| Crystal | Space group | Functional | Cell volume per atom [Å³ per atom] | lab value |
|---|---|---|---|---|
| MoAl12 | Im-3 | GGA-PBEsol | 16.5 | - |
| fluorite-type PtGa₂ | Fm-3m | GGA-PBEsol | 17.3 | volume 17.21 Å³/atom (diffraction) |
| CuVOTe | P4/nmm | GGA-PBEsol | 15.2 | - |
| Nb₂C | Pnma | GGA-PBEsol | 13.8 | - |
| hexagonal perovskite CsMgCl₃ | - | PET-MAD-S 1.6 (machine-learned potential) | 28.6 | - |
| CoNiH₂ | P4/mmm | PET-OMat-S (machine-learned potential) | 6.4 | - |
| WHf₃Se₈ | Pmm2 | rev-vdW-DF2 | 24.0 | - |
| Zn₂GeSiN₄ | Pc | PW91 | 11.2 | - |
| L12 Fe3Pd | Pm-3m | MACE-MPA-0 (machine-learned potential) | 13.0 | volume 13.91 Å³/atom (diffraction) |
| Cd₃SSe₂ | I-4m2 | PET-OMAD-S (machine-learned potential) | 27.0 | - |
| Hf₂ZrTiS₈ | P2/m | r²SCAN+D3(BJ) | 21.7 | - |
| Sb2SSeTe | R3m | PBE+D3(BJ) | 26.8 | - |